Calculated properties

EAM (force field) predicts that PdAu3 (Fm-3m) has a V/N of 17 Å³ per atom.
DFT-LDA predicts that the (10-11) facet of PtCu (R-3m) (t_film = 4.6 Å) has an electronic density of states near the Fermi level (within about 0.2 eV) of 0.794 states/eV per atom.
r2SCAN+D3(BJ) predicts that a two-dimensional (2D) nanosheet of SnSSe (P2_1/m) (1 ML) has an average nearest-neighbor distance of 2.614 Å, a thickness between the outermost atoms of 3.202 Å, an a of 3.742 Å and a lattice constant b of 6.465 Å.
In the lab, bulk CdZnSe2 (alloy, F-43m) shows a band gap of 2.1 eV (experimental value quoted from Adachi's 2009 compilation). GLLB-SC gives the (11-20) surface of CdZnSe2 (R3m) (6.2 Å film) a theoretical band gap of 3.0 eV.
r2SCAN meta-GGA gives the (10-10) facet of Nb2CN (R-3m) (t_film = 3.6 Å) a theoretical band gap of 0.0 eV.
PBE+D3(BJ) gives a sheet of HfSe2 (P63/mmc) (1 layer) a cleavage energy of 0.4 J m-2.
GGA-PBEsol gives P substituting for O (5-fold site) in BaSrTi2O6 (R3m) (1 in 18) (remark: doubtful) a net μ_spin per cell of 0.200 μB and a max. atomic spin moment ms of 0.069 μB.
vdW-DF2 gives the (110) facet of chalcopyrite copper gallium diselenide (t_film = 3.9 Å) (remark: doubtful: it includes the strain energy of another functional's geometry) a surface formation energy of 0.3 J m-2.
r2SCAN meta-GGA predicts that the (100) facet of anatase hafnium oxide (t_film = 8.0 Å) has a surface formation energy of 1.2 J m-2.
r2SCAN meta-GGA gives a two-dimensional (2D) nanosheet of ordered MoSe1.75S0.25 (remark: doubtful) an E_vac − E_VBM of 5.5 eV.
r2SCAN meta-GGA predicts that a substitutional nitrogen impurity at the carbon site (3-fold site) in SnSi2CGe2 (P1) (1/6 substitution) has an a of 3.694 Å, a lattice constant b of 7.705 Å, a cell parameter along the c axis of 8.502 Å, an average distance from the dopant site to its 3 nearest neighbors of 1.893 Å and a per-atom volume change ΔV/V0 of 0.008 %.
revPBE+D3(BJ) gives a neutral native nitrogen interstitial in ordered Al0.75In0.25N (P-43m) (32 atoms per supercell) a net μ_spin per cell of 1 μB and a max. atomic spin moment ms of 0.443 μB.
WC gives ordered Ga0.75Al0.25Sb0.5As0.5 (Pm) a theoretical band gap of 0.2 eV.
In experiments on BaTiO3 (Pm-3m), the volume is 12.89 Å³/atom (diffraction). SevenNet-0 (machine-learned potential) gives BaTiO3 (Pm-3m) a V/N of 13 Å³ per atom.
GGA-PBE gives the (110) surface of Mn2NiZn (P4/mmm) (8.2 Å film) a theoretical band gap of 0.0 eV.
Experiment gives CaF2 (Fm-3m) an ionisation energy of 11.96 eV (printed as work function, Fermi energy plus half the gap). DFT-LDA predicts that the (001) facet of cotunnite-type calcium fluoride (t_film = 10.4 Å) has an E_vac − E_VBM of 8.1 eV.